With r2SCAN, we obtain for HgBi3 [I4/mmm] (remark: doubtful) a density of states within about 0.2 eV of the Fermi energy of 0.489 states/eV per atom. As measured, unstrained PdFe (alloy, Fm-3m) has an ordered moment of 2.95 μB (for Fe, neutron diffuse scattering). Calculations on PdFe [P4/mmm] (in the unit cell of NiFe) with PBE yield a density of states within about 0.2 eV of the Fermi energy of 0.539 states/eV per atom, an avg. Fermi velocity v$_F$ of 5.277 10⁵ m/s, a spin polarisation in the vicinity of the Fermi level of -33.87 % and a highest spin moment of any atom of 2.644 μ_B. Calculations on BaSrTa$_2$O$_6$ [P4/mmm] with BLYP yield a density of states within about 0.2 eV of the Fermi energy of 0.255 states/eV per atom. With PBE, we obtain for FeCo$_7$ [P4/mmm] a density of states within about 0.2 eV of the Fermi energy of 1.079 states/eV per atom, a spin polarisation in the vicinity of the Fermi level of -70.23 % and a highest spin moment of any atom of 2.551 μ_B. With PBEsol, we obtain for InGaNSb [R3m] (-2.4% uniaxial strain along [0001], other dimensions held) a density of states within about 0.2 eV of the Fermi energy of 0.207 states/eV per atom and a tension-positive uniaxial stress of -3.403 GPa. Calculations on rock-salt lanthanum monoselenide with PBEsol yield a density of states within about 0.2 eV of the Fermi energy of 0.584 states/eV per atom, an avg. Fermi velocity v$_F$ of 7.020 10⁵ m/s, a Hill-averaged shear modulus G$_H$ of 34.20 GPa, an E$_{Hill}$ of 89.54 GPa, a C$_{11}$ of 196.1 GPa and a C$_{12}$ of 19.28 GPa. Calculations on Sn$_2$Si$_3$Ge$_5$ [Cm] (+2.4% equibiaxial strain in (100)) with PBEsol (remark: doubtful) yield a density of states within about 0.2 eV of the Fermi energy of 0.032 states/eV per atom. Calculations on HfAg$_3$ [Pm$\bar{3}$m] (in the unit cell of HfRh$_3$) with WC yield a density of states within about 0.2 eV of the Fermi energy of 1.121 states/eV per atom and an avg. Fermi velocity v$_F$ of 3.134 10⁵ m/s. With PBEsol, we obtain for Ta$_2$Nb$_3$C$_5$ [C2/m] a density of states within about 0.2 eV of the Fermi energy of 0.326 states/eV per atom. With RPBE+U, we obtain for EuTe (europium monotelluride) [Fm$\bar{3}$m] (remark: doubtful) a density of states within about 0.2 eV of the Fermi energy of 0.036 states/eV per atom and a spin polarisation in the vicinity of the Fermi level of 99.82 %. With revPBE, we obtain for a 2D sheet of VTe$_2$ (vanadium(IV) telluride) a density of states within about 0.2 eV of the Fermi energy of 0.551 states/eV per atom, a spin polarisation in the vicinity of the Fermi level of -4.89 % and a highest spin moment of any atom of 1.111 μ_B. Calculations on Pb2TiReO6 [Fm-3m] with PBE (remark: doubtful) yield a density of states within about 0.2 eV of the Fermi energy of 0.441 states/eV per atom.